GW (G0W0@PBE) predicts that zinc-blende AlAs has a calculated smallest direct gap of 2.709 eV. Experimentally, it has a smallest direct gap of 3.1 eV (zincblende, low temperature). r2SCAN+D3(BJ) gives trigonal ordered InTe0.25Se0.5S0.25 in P3m1, no. 156 a calculated smallest direct gap of 0.504 eV. HSE06@PBE gives trigonal AgCl2Na in P3m1, no. 156 a calculated smallest direct gap of 3.491 eV. DFT-PBE predicts that rhombohedral ordered Ga0.5In0.5N in R-3m, no. 166 has a calculated smallest direct gap of 0.512 eV. In the lab, Ga0.5In0.5N (alloy, wurtzite, P63mc) shows a band gap of 1.75 eV (film, 295 K, optical absorption). HSE06@PBE gives ZnSnO3 in R32 (+1% biaxial strain in the (0001) plane) a calculated smallest direct gap of 3.012 eV. In experiments on unstrained ZnSnO3 (R-3), the optical gap is 3.7 eV (at an unstated temperature, by optical absorption). PBE0@PBE predicts that rhombohedral HgPbS2 in R3m, no. 160 has a calculated smallest direct gap of 2.407 eV. mBJ predicts that trigonal Cd4Hg2SSe5 in P3m1, no. 156 has a calculated smallest direct gap of 0.920 eV. DFT-PBEsol gives orthorhombic ordered Ga0.5Al0.5N in Pmmn, no. 59 a calculated smallest direct gap of 2.393 eV.